PBEsol gives the (100) surface of Y4AsTe3 in #139 (12.0-Å-thick slab) a computed band-gap energy of 0.00 eV.

MGGAC gives GaNi2V in #139 a computed band-gap energy of 0.00 eV.

HSE06 predicts that Sc4PS4 in #87 has a computed band-gap energy of 0.00 eV.

PBEsol0 predicts that MnSeO4 in #63 has a computed band-gap energy of 3.44 eV.

HISS gives the (10-10) surface of CrLiRb2Br6 in #164 (6.3-Å-thick slab) a computed band-gap energy of 3.66 eV.

OFR2 gives Hf3Ca2O8 in #12 a computed band-gap energy of 4.31 eV.

r2SCAN predicts that the (100) surface of Sn3K2Te5 in #12 (13.6-Å-thick slab) has a computed band-gap energy of 0.40 eV.

M06 predicts that Hg3Se2Te in #157 (remark: doubtful: the k-mesh, or the interpolation on it, may be too coarse) has a computed band-gap energy of 0.65 eV.

r2SCAN predicts that the (010) surface of ordered Rb0.5K0.5C in #62 (14.3-Å-thick slab) has a computed band-gap energy of 3.22 eV.

vdW-DF3-opt1 gives the (010) surface of ScYO4 in #8 (7.1-Å-thick slab) a computed band-gap energy of 2.64 eV.

HSE06 gives the (11-20) surface of KZnP in P-6m2 (12.1 Å film) a computed band-gap energy of 1.86 eV.

TM predicts that the (110) surface of CuScSrSeTe2 in #63 (4.0-Å-thick slab) has a computed band-gap energy of 0.84 eV.

In experiments on TeO3 (R-3c), the band gap is 3.25 eV (VF3-type rhombohedral (phase I, beta-TeO3), powder). HISS gives TeO3 in #167 a computed band-gap energy of 3.85 eV.

HISS gives the (11-20) surface of Ni2PdCo in #156 (7.7-Å-thick slab) a computed band-gap energy of 0.00 eV.

rev-vdW-DF2 predicts that the (110) surface of Ba2Se3 in #109 (12.8-Å-thick slab) has a computed band-gap energy of 1.15 eV.

HSE12+SOC gives the (001) surface of Mo2WSi6 in #69 (13.6-Å-thick slab) a computed band-gap energy of 0.00 eV.

HSE06 gives the (10-10) surface of RhZnF6 in #148 (7.2-Å-thick slab) a computed band-gap energy of 1.51 eV.

TM gives NiCo4 in #71 a computed band-gap energy of 0.00 eV.

SCAN+rVV10 gives Ca3Ga2P4 in C2/c a computed band-gap energy of 1.26 eV.

HSE06 predicts that TmSeO3Cl in Pnma has a computed band-gap energy of 4.82 eV.

When bulk La2O3 (P-3m1) is measured, the band gap is 6.0 eV. r2SCAN+D4 predicts that the (0001) surface of La2O3 in #167 (10.3-Å-thick slab) has a computed band-gap energy of 2.30 eV.

r2SCAN predicts that the (010) surface of RuNb3 in #71 (9.0-Å-thick slab) has a computed band-gap energy of 0.00 eV.

mBEEF predicts that the (100) surface of SnAg2BaS2Se2 in #5 (8.2-Å-thick slab) has a computed band-gap energy of 1.54 eV.

Measurements on ZnSe0.5Te0.5 (alloy, F-43m) find a band gap of 2.12 eV. N12-SX predicts that Zn2SeTe in I-42d has a computed band-gap energy of 2.16 eV.